MACE-MPA-0 (machine-learned potential) predicts that Mo3Fe3Sn2 (R-3m) (remark: without LO-TO splitting) has an ω$_{max}$(Γ) of 240 cm^-1.

r²SCAN gives GeSi (Ama2, No. 40) (+1.6% [100] uniaxial strain, lateral dimensions fixed) an average distance from each atom to its closest neighbor of 2.387 Å, a minimum distance from Si to its nearest neighbors of 2.370 Å and a longest Si–X distance (X = first-shell neighbor) of 2.426 Å.

GGA-PBEsol predicts that C$_3$Ge$_2$Si$_5$ (R3m, No. 160) (at p = 2.5 GPa) has a DOS within ~0.2 eV of E$_F$ of 0.206 states/eV per atom.

PET-OMat-S (machine-learned potential) predicts that gray tin (Sn) has an atomic volume of 37 A^3/atom. In the lab, it shows a volume of 34.19 Å³/atom (diffraction).

PBEsol+D3 gives BiK$_4$O$_5$P (Amm2, No. 38) an enthalpy of formation of -1.6 eV per atom.

TPSS gives Al$_4$GaInN$_6$ (Cm, No. 8) a conduction-band effective mass of 0.23 mₑ.

r²SCAN gives Sr2FeTaO6 (P4/mmm) (-1.6% uniaxial strain along [100]) a unit-cell edge length c of 8.141 Å, a density of 6.690 g/cm^3, an average distance from each atom to its closest neighbor of 2.097 Å, a minimum distance from O to its nearest neighbors of 1.949 Å, a longest O–X distance (X = first-shell neighbor) of 2.108 Å and an average transverse strain of 0.404 %.

GGA-PBEsol predicts that a free-standing 2D crystal of BiLaOS$_2$ (isotropic in-plane strain of +1%) has an ionization energy of 5.4 eV.

vdW-DF-C09 gives a free-standing 2D crystal of SSe$_3$SnZr (uniaxial ε = +1.2% along the shortest lattice translation) a strain energy E$_s$ of 1.151 meV atom⁻¹ and a uniaxial membrane stress (negative in compression) of 0.671 N/m.

GGA-PBEsol predicts that Ge$_5$Sn$_3$ (Cm, No. 8) has a DOS within ~0.2 eV of E$_F$ of 0.109 states/eV per atom.

MACE-MPA-0 (machine-learned potential) gives Hf2ZrSiO8 (Cm) an enthalpy of formation of -3.3 eV per atom.

r²SCAN gives O$_9$Pb$_3$TiZr$_2$ (Amm2, No. 38) (remark: doubtful) a conduction-band effective mass of 2.01 mₑ.

MS2 gives a free-standing 2D crystal of Bi$_2$SnTe$_4$ an electron affinity (EA) of 4.4 eV.

MACE-MPA-0 (machine-learned potential) predicts that LaZn$_5$ (P6/mmm, No. 191) has an atomic volume of 18 A^3/atom. Measurements on it find a volume of 18.36 Å³/atom (296 K, diffraction).

MACE-MPA-0 (machine-learned potential) gives HfN$_3$Zr$_2$ (P$\bar{3}$m1, No. 164) (keeping the Zr$_2$TiN$_3$ lattice) a C44 of 199.6 GPa, a Poisson's ratio from the Hill-averaged bulk and shear moduli of 0.313, a longitudinal sound speed in the polycrystalline material of 7.642 km s⁻¹, a polycrystalline transverse sound velocity of 3.989 km s⁻¹ and an elastic-constant Debye temperature T$_D$ of 591.1 K.

MACE-MPA-0 (machine-learned potential) gives CrInO$_3$ (Pna2$_1$, No. 33) (+2.4% equibiaxial strain in (100)) a strain energy E$_s$ of 11.63 meV atom⁻¹ and an average of the two in-plane principal stresses (tension taken as positive) of 6.827 GPa.

GGA-PBEsol predicts that Co$_3$Fe$_3$Ni$_4$Pd$_2$ (Cm, No. 8) has a DOS within ~0.4 eV of E$_F$ of 1.117 states/eV per atom, a spin polarization ratio near the Fermi energy of -56.80 % and a largest atomic spin magnetic moment of 2.576 μ_B.

GGA-PBE predicts that delafossite CuInO$_2$ (+1.6% equibiaxial strain in (10$\bar{1}$0)) has an a of 3.335 Å, a unit-cell edge length c of 17.80 Å, a density of 6.018 g/cm^3, an average distance from each atom to its closest neighbor of 1.956 Å, a minimum distance from In to its nearest neighbors of 2.208 Å and a longest In–X distance (X = first-shell neighbor) of 2.238 Å. When unstrained CuInO2 (delafossite, R-3m) is measured, a = 3.292, c = 17.388 Å.

r²SCAN gives Al$_7$NiPt$_2$Ru$_4$ (P4mm, No. 99) (-2.4% strain applied along the [110] axis) an average transverse strain of 0.640 %.

GGA-PBE predicts that F$_8$Mg$_3$Pb (Pm$\bar{3}$m, No. 221) (remark: doubtful: the cell is unstable against strain in DFT) has a C11 of 184.9 GPa, a C12 of 44.75 GPa and a C44 of -37.11 GPa.

GGA-PBEsol predicts that P$_2$S$_6$Zr (Fdd2, No. 43) has a calculated direct band gap of 2.040 eV.

PET-OMat-S (machine-learned potential) predicts that a free-standing 2D crystal of Br$_3$Cl$_3$V$_2$ (keeping the Ti$_2$Cl$_3$Br$_3$ lattice) has a lowest zone-center optical phonon frequency (negative if imaginary) of 67.47 cm^-1.

SevenNet-l3i5+D3(BJ) (machine-learned potential) gives fluorite O$_2$Si a structural energy difference relative to the P213 form of 1143 meV atom⁻¹.

r2SCAN+rVV10 predicts that CGe$_2$Pb$_3$ (I$\bar{4}$m2, No. 119) has an enthalpy of formation of 0.8 eV per atom.

GGA-PBE predicts that AlFeLa$_2$O$_6$ (P4/mmm, No. 123) (at p = 5 GPa) has an atomic volume of 11 A^3/atom.

LDA predicts that Ni2GaAs (Pmn21) has an atomic volume of 13 A^3/atom.

GGA-PBE gives SbTm (P6$_3$/mmc, No. 194) a density of 7.779 g/cm^3, an average distance from each atom to its closest neighbor of 3.150 Å, an a of 4.291 Å, a unit-cell edge length c of 7.783 Å and a shortest distance between thulium and a neighbouring atom of 3.150 Å.

SCAN predicts that a free-standing 2D crystal of Bi$_2$GeTe$_4$ (remark: doubtful) has an electron affinity (EA) of 5.0 eV.

SevenNet-0 (machine-learned potential) gives C$_6$HfNbTa$_3$Zr (Cm, No. 8) (+0.75% strain applied along the [001] axis) a strain energy E$_s$ of 0.628 meV atom⁻¹ and a σ (uniaxial, tension positive) of 2.289 GPa.

PBE+U predicts that Li5Co2Fe5O12 (C2) has an atomic volume of 9 A^3/atom.

PET-OMat-S (machine-learned potential) gives Ge$_3$Sn$_5$ (Cm, No. 8) an atomic volume of 32 A^3/atom.

GGA-PBE gives a free-standing 2D crystal of Br$_3$Cr a largest atomic spin magnetic moment of 2.824 μ_B.